{"compound": "RbLi2Sb", "space_group": "Fm-3m", "method": "GGA-PBEsol", "elastic modulus C44 [GPa]": 2.98, "Poisson's ratio (Hill)": 0.349}
{"compound": "burnt lime", "system": "(110) in-plane biaxial strain of -2%", "measured": "unstrained CaO (Fm-3m): highest zone-centre phonon 295 cm⁻¹ (infrared dielectric response)", "method": "PBEsol0", "remark": "without LO-TO splitting", "top zone-centre optical mode [cm⁻¹]": 345}
{"compound": "ordered Mg0.25Zn0.75S", "space_group": "No. 25", "method": "GGA-PBEsol", "volume [Å^3/atom]": 20.0}
{"compound": "MgCdSi2Sb3As", "space_group": "No. 1", "method": "PET-OMAD-S (machine-learned potential)", "bulk modulus B [GPa]": 50}
{"compound": "W", "space_group": "Im-3m", "system": "+2.25% uniaxial strain along [110], other dimensions held", "measured": "unstrained W (Im-3m): band gap 0 eV (a metal, no gap)", "method": "r²SCAN", "calculated band gap [eV]": 0.00}
{"compound": "VRhZn", "space_group": "No. 129", "system": "(001) in-plane biaxial strain of -3%", "method": "r²SCAN", "frequency of the lowest Γ-point optical mode (negative values denote imaginary frequencies) [cm⁻¹]": 86.17}
{"compound": "BaMgO2", "space_group": "No. 152", "method": "GGA-PBEsol", "frequency of the lowest Γ-point optical mode (negative values denote imaginary frequencies) [cm⁻¹]": 76.70, "average ε∞": 3.715, "long-wavelength index of refraction (isotropic average)": 1.927, "ne − no": 0.023}
{"compound": "GeSi3C3Sn", "space_group": "No. 38", "method": "PET-OMat-S (machine-learned potential)", "frequency of the lowest Γ-point optical mode (negative values denote imaginary frequencies) [cm⁻¹]": 105.6}